Computed values

defect chalcopyrite ZnGa2Se4 | GGA-PBEsol (remark: doubtful) | density 5.252 g/cm^3 | average distance from each atom to its closest neighbor 2.427 Å; vs lab value: density 5.21 g/cm³ (defect chalcopyrite, structure uncertain)
LiF | GGA-PBEsol | Poisson's ratio from the Hill-averaged bulk and shear moduli 0.209 | polycrystalline longitudinal sound velocity 7.381 km s⁻¹ | transverse acoustic velocity v_T in polycrystalline form 4.475 km s⁻¹ | Debye temperature derived from elastic moduli 735.6 K; vs lab value: Poisson's ratio 0.216 (NaCl structure, polycrystal, 298 K, Voigt-Reuss-Hill average of single-crystal constants, from single-crystal elastic constants), longitudinal speed of sound 7.2 km/s (298 K), transverse speed of sound 4.31 km/s, Debye temperature 732 K (calorimetric, low-temperature limit)
hexagonal WC [P-6m2], at 2.5 GPa | GGA-PBEsol | theoretical band gap 0.00 eV; vs lab value: WC (P-6m2) at ambient pressure: band gap 0 eV (a metal, no gap)
YSi2 [R-3m] | GGA-PBEsol | volume 20.4 Å³/atom; vs lab value: YSi2 (P6/mmm): volume 17.53 Å³/atom (diffraction)
D022 TiAl3 [I4/mmm], +1.5% biaxial strain in the (001) plane, other dimensions held | DFT-LDA | theoretical band gap 0.00 eV; vs lab value: unstrained TiAl3 (phase not stated): band gap 0 eV (metallic, no gap)
Sr2PBr [R-3m] | GLLB-SC | reciprocal of the direction-averaged inverse hole effective mass 0.966 m0
LaCu2 [P6/mmm], at 5 GPa | r²SCAN | theoretical band gap 0.00 eV
Zr3NbC4 [Pm-3m] | DFT-LDA (remark: doubtful) | DOS within ~0.4 eV of E_F 0.240 states/eV per atom
InN, at 1.5 GPa | GGA-PBE | volume 16.3 Å³/atom; vs lab value: InN (P63mc) at ambient pressure: volume 15.39 Å³/atom (diffraction)
VNb2CN2 [I4/mmm], on the lattice of ZrNb2CN2 | GGA-PBEsol | DOS within ~0.2 eV of E_F 0.611 states/eV per atom | direction-averaged Drude plasma frequency 6.542 eV | unscreened plasma energy in the basal plane 7.839 eV | Drude plasma energy ħω_p along the c axis 2.341 eV | ρ × λ (directional average) 6.789 10⁻¹⁶ Ω m² | ab-plane ρ × λ 4.766 10⁻¹⁶ Ω m²
D022 NbAl3 [I4/mmm], +2% uniaxial strain along [110], other dimensions held | GGA-PBEsol (remark: doubtful) | intrinsic resistivity at 300 K 24.2 μΩ·cm
rock-salt SrSe [Fm-3m], -3.6% biaxial strain in the (001) plane | GGA-PBEsol | strain energy per atom 34.82 meV atom⁻¹ | average of the two in-plane principal stresses (tension taken as positive) -5.450 GPa
LiGa2Ge [Fm-3m] | r²SCAN | DOS within ~0.2 eV of E_F 0.569 states/eV per atom
Na4H3F [Pm-3m] | GGA-PBE | formation energy -0.90 eV/atom
L12 Ag3Mg | BLYP | volume 19.2 Å³/atom; vs lab value: volume 17.34 Å³/atom (diffraction)
HfWRuC [P-6m2] | GGA-PBEsol (remark: without LO-TO splitting) | highest-frequency Γ mode without LO–TO splitting 663 cm-1